Calculated properties

* Ta2WVS8 (space group No. 156), P_S (site 6 of 8), 1 in 24: r2SCAN+D3(BJ) substitution energy 1.93 eV
* CaLa2Zn3 (space group No. 123), Cd_Zn (next to 4 Ca and 4 La), 1 in 12: HSE06 electronic density of states near the Fermi level (within about 0.4 eV) 0.638 states/eV per atom
* Rb4BeP2 (space group R-3m), (11-20) surface, 14.4 Å film: sX-LDA ionisation energy 2.64 eV
* ZnW8N9 (space group R3m), far pair: r2SCAN (remark: doubtful: the cell, or its vacuum, may be too small for this result) defect pairing energy (negative when pairing is favourable) 0.168 eV
* CaIr2B2, (010) slab, about 9 Å thick, with Gd for the outermost Ca: PBEsol ⟨dNN⟩ 2.184 angstrom, thickness d from the bottommost to the topmost atom 7.803 angstrom, separation between a replacement atom and the closest atom in the rest of the thin film 2.889 angstrom
* VCr2 (space group No. 139), (001) facet, 4.3 Å film: LDA (remark: doubtful) magnetic moment 0.99 μB per atom
* GdFeO3-type YVO3, (001) facet, 10.4 Å film: HSE06 (remark: doubtful) calculated band gap 2.05 eV; vs expt.: bulk YVO3 (orthorhombic perovskite, G-type spin and C-type orbital order, Pnma): band gap = 1.5 eV (single crystal, 10 K, reflectivity with Kramers-Kronig analysis)
* Cd2BiAsO6 (space group No. 36), H_i^{×}, 40-atom cell: r2SCAN+SOC calculated maximum gap around the Fermi energy 2.781 eV, calculated E_gap (HOMO-LUMO) 0.000 eV
* chalcopyrite-type CuPN2: DD-RSH-CAM calculated maximum gap around the Fermi energy 4.309 eV, calculated E_gap (HOMO-LUMO) 4.309 eV
* YTl2InBr6 (space group No. 146), Cd_In, 1 in 4: r2SCAN+rVV10 (remark: doubtful: it relaxed to a cell whose proportions differ from the given one's by over 8%) substitution energy 0.88 eV
* HfZrTiPdNi3As4 (space group No. 1), V_As^{×} (7-fold site), 33-atom cell: r2SCAN average outward relaxation of the first-neighbor shell around the defect -0.038 angstrom, maximum displacement of a host atom from its unrelaxed position 0.142 angstrom
* IrCoGa2 (space group No. 123), (110) facet, 4.2 Å film: HSE06 work function 4.83 eV
* YNb2Al4 (space group No. 139), Y_Al^{×}, 28-atom cell, from the pure elements: r2SCAN energy of formation 2.57 eV
* BaPt2In (space group No. 166), (11-20) facet, 9.3 Å film: PBEsol (remark: doubtful) electronic density of states near the Fermi level (within about 0.2 eV) 0.436 states/eV per atom
* Ru2NiCu (space group P2/m), neutral Ni-on-Cu antisite, 32-atom cell, from the pure elements: HSE06 (remark: doubtful: it includes the strain energy of another functional's geometry) energy of formation -0.35 eV
* SrInAlTe4 (space group No. 125), (100) facet, 4.1 Å film: PBEsol surface energy per unit area 0.24 J/m²